DFT results

compound  space group  system  functional  remark  highest-frequency Γ mode without LO–TO splitting [cm^-1]  experimental value
AuPt2Zn  P4/mmm, no. 123  -  PBEsol  without LO-TO splitting  188  -
Mo2VC2  R-3m, no. 166  -  PBEsol  without LO-TO splitting  708  -
Ti3TaO  Pm-3m, no. 221  -  N12  without LO-TO splitting  562  -
HgAlSBr  P3m1, no. 156  -  r2SCAN+D3(BJ)  without LO-TO splitting  513  -
Hf3PbO8  Immm, no. 71  -3% biaxial strain in the (001) plane  r2SCAN  without LO-TO splitting  840  -
GaAl2N3  I-4m2  at 1.5 GPa  PBEsol  without LO-TO splitting  772  -
Cd2SeTe  P3m1, no. 156  -  r2SCAN  without LO-TO splitting  187  -
Sc4Zr2In2ON  I4/mmm  -  PBEsol  without LO-TO splitting  542  -
CdAl4As4Te  R3m, no. 160  -  PBEsol  without LO-TO splitting  363  -
HfNbSi2C4  P3m1  -1.5% biaxial strain in the (0001) plane  HSE06  without LO-TO splitting  838  -
NiSbO2  C2221, no. 20  +3% uniaxial strain along [100]  MACE-MPA-0 (machine-learned potential)  doubtful: it relaxed to a cell whose proportions differ from the given one's by over 8%; without LO-TO splitting  514  -
hydrogen (H)  I4/mmm, no. 139  at 1 GPa  r2SCAN+D3(BJ)  without LO-TO splitting  4403  H2 (P63/mmc) at ambient pressure: highest zone-centre phonon = 4150 cm⁻¹ (coherent Raman spectroscopy of the Q1(0) vibron)